Simulation summary

Formula & Space group & Case & Theory & Result & measured \\
\hline
Sr$_2$SeBr$_2$ & R$\bar{3}$m & - & HSE06+D3 & lattice constant a 4.486 Å; lattice constant c 29.88 Å; density 3.961 g/cm³; mean distance to the nearest neighbour 3.058 Å; mean spacing of the layers 9.959 Å & - \\
Sc$_2$Co$_2$Si & Immm & - & DFT-r2SCAN & lattice constant a 3.756 Å; lattice constant b 5.099 Å; lattice constant c 7.827 Å; density 5.226 g/cm³; mean distance to the nearest neighbour 2.466 Å; shortest distance between two atoms 2.309 Å & - \\
Fe$_7$Co & P4/mmm & substitutional aluminum on the iron site (site 1 of 4), 1 in every 28 substituted & DFT-PBEsol & lattice constant a 3.962 Å; lattice constant c 5.609 Å; mean distance from the doped site to its 8 nearest neighbours 2.470 Å; change in volume per atom 0.583 % & - \\
Ga7P3As2Sb2 & Cm & Ge substituting for Ga (site 3 of 7), 7.14% Ge & DFT-r2SCAN & lattice constant a 17.55 Å; lattice constant b 4.072 Å; lattice constant c 9.900 Å; mean distance from the doped site to its 4 nearest neighbours 2.507 Å; change in volume per atom 1.026 % & - \\
hcp tin & P6$_3$/mmc & - & DFT-r2SCAN & lattice constant a 3.404 Å; lattice constant c 5.384 Å; density 7.298 g/cm³; mean distance to the nearest neighbour 3.333 Å; shortest distance between two atoms 3.333 Å & Sn (body-centred tetragonal, I41/amd): density = 7.28 g/cm³ \\
Sr3AlO4H & I4/mcm & F substituting for O, 1 in 16 & DFT-r2SCAN & lattice constant a 6.780 Å; lattice constant c 11.22 Å; mean distance from the doped site to its nearest neighbour 1.805 Å; change in volume per atom 1.742 % & - \\
RuCo$_2$CuAl$_4$ & R$\bar{3}$m & - & DFT-r2SCAN & lattice constant a 4.105 Å; lattice constant c 20.10 Å & - \\
Ti$_2$In$_5$ & P4/mbm & - & DFT-r2SCAN & lattice constant a 10.03 Å; lattice constant c 2.990 Å; density 7.399 g/cm³; mean distance to the nearest neighbour 2.971 Å; shortest distance between two atoms 2.946 Å & a = 10.004, c = 2.998 Å (single crystal, X-ray diffraction) \\
PbSn2ZnS4 & P1 & Al substituting for Zn, 1 in 4 & DFT-r2SCAN & lattice constant a 3.911 Å; lattice constant b 7.000 Å; lattice constant c 8.052 Å; mean distance from the doped site to its 4 nearest neighbours 2.273 Å; change in volume per atom 0.222 % & - \\
Ta$_3$W$_{13}$ & Amm2 & - & DFT-r2SCAN & lattice constant a 6.376 Å; lattice constant b 9.019 Å; lattice constant c 9.030 Å & - \\
ε-gallium selenide & - & substitutional magnesium on the selenium site (site 2 of 2), 1 in every 16 substituted & r2SCAN+rVV10 & lattice constant a 3.758 Å; lattice constant c 15.68 Å; mean distance from the doped site to its 3 nearest neighbours 2.777 Å; change in volume per atom -2.290 % & - \\
Lu2Si2O7 & C2/m & Mn substituting for Lu, 1 in 6 & DFT-HSE06 & lattice constant a 6.736 Å; lattice constant b 8.733 Å; lattice constant c 4.711 Å; mean distance from the doped site to its 6 nearest neighbours 2.062 Å; change in volume per atom -2.821 % & - \\